First-principles data

Compound, Space group, Case, Method, Remark, Result, experiment
CuPt, No. 141, "neutral copper-site vacancy, platinum-rich, 32 atoms/cell", MACE-MPA-0 (machine-learned potential), -, formation enthalpy 1.10 eV, -
AgCu4In, F-43m, -, DFT (LDA), -, average DOS within approximately ±0.4 eV of the Fermi level 0.341 states/eV per atom, -
NiAs-type MgSe (11-20), No. 194, 11.5 Å thick layer, DFT-PBEsol, -, EA 3.71 eV, -
Cd2HfO6Sn, No. 146, "indium substitutional on tin, 1 out of 4", DFT (r2SCAN), -, substitution energy E_sub 2.49 eV, -
Hf4SiP, P4/mcc, "(101) surface, 10.1 Å film", MVS, -, work function φ 3.26 eV, -
NiPPt5, No. 123, "copper substitutional on nickel, 1 out of 4", DFT (r2SCAN), "doubtful: the cells may be in different spin or electronic states, so their differences needn't come from the stated change", total magnetization of the cell 5.599 μ_B, -
PtSe2, -, freestanding sheet, DFT-PBEsol, -, EA 4.35 eV, -
CaMg6Y, P4/mmm, -, DFT-PBEsol, -, average DOS within approximately ±0.4 eV of the Fermi level 0.757 states/eV per atom, -
AlLaLu2O6 (010), No. 31, 11.1 Å thick layer, HISS, -, valence band maximum below the vacuum level 6.10 eV, -
AlInNSb, No. 156, "neutral indium-site vacancy, simulation box of 36 atoms", DFT (r2SCAN), -, mean outward NN displacement Δr around the defect 0.557 Å; maximum change in position of a host atom 0.558 Å, -
Ni5Pd2Pt2 (100), No. 12, 10.4 Å thick layer, EAM (force field), -, surface energy σ 1.92 J/m^2, -
N5TiVZr3 (010), No. 44, 4.4 Å thick layer, DFT (r2SCAN), not the ground state, average nearest-neighbor distance ⟨dNN⟩ 2.125 Å; separation of the film's two opposite outermost atomic planes 2.735 Å; shortest interatomic distance 2.108 Å, -
ordered RbNa0.5Li0.5Te, No. 115, -, DFT (r2SCAN), -, volume 35.3 A^3/atom, -
Cu5O8Zn, No. 119, "lithium substitutional on copper (4-fold site), 1 out of 10", hybrid DFT (HSE06), "doubtful: the run may have ended in a false, metastable or unconverged electronic or spin state", average DOS within approximately ±0.4 eV of the Fermi level 0.198 states/eV per atom; spin polarization P close to the Fermi level -32.53 %, -
Ti2Rh3Cu, P-3m1, "neutral Rh vacancy (next to 3 Cu, 6 Rh and 5 Ti), 36-atom cell, from the pure elements", DFT-PBEsol, -, formation enthalpy 2.04 eV, -
Ge3Ru4Ti, No. 139, -, DFT (r2SCAN), -, volume 13.7 A^3/atom, -
Cu2KNbSe4, No. 6, "nickel substitutional on copper (site 2 of 2), 1 out of 8", mBEEF, doubtful: it includes the strain energy of another functional's geometry, substitution energy E_sub 0.23 eV, -
SnGe4Si, Cm, -, DFT (r2SCAN), -, directionally averaged hole effective mass (harmonic mean) 0.057 m_e, -
Cd3SSe2, No. 156, "neutral sulfur-site vacancy (site 1 of 2), simulation box of 36 atoms", HSE06@PBE, -, calculated largest Eg near the Fermi energy 1.578 eV; calculated E_gap (HOMO-LUMO) 1.578 eV, -
GaPt2Sc2 (100), No. 71, 6.3 Å thick layer, HISS+SOC, doubtful: it includes the strain energy of another functional's geometry, surface energy σ 1.80 J/m^2, -
CaCu4Si3, P4/mmm, "Pb substituting for Si (5-fold site), 1 in 12", SevenNet-0 (machine-learned potential), -, substitution energy E_sub 1.05 eV, -
Sn2Ta, No. 140, "neutral tantalum-site vacancy, simulation box of 24 atoms", HSEsol, -, average DOS within approximately ±0.4 eV of the Fermi level 0.476 states/eV per atom, -
CuRh4Zr5, No. 123, -, HISS, -, calculated electronic band gap 0.00 eV, -
kesterite Cu2GeS4Zn, No. 82, -, DSH, -, calculated largest Eg near the Fermi energy 2.394 eV; calculated E_gap (HOMO-LUMO) 2.394 eV, "band gap 2.25 eV (single crystal, spectroscopic ellipsometry at room temperature)"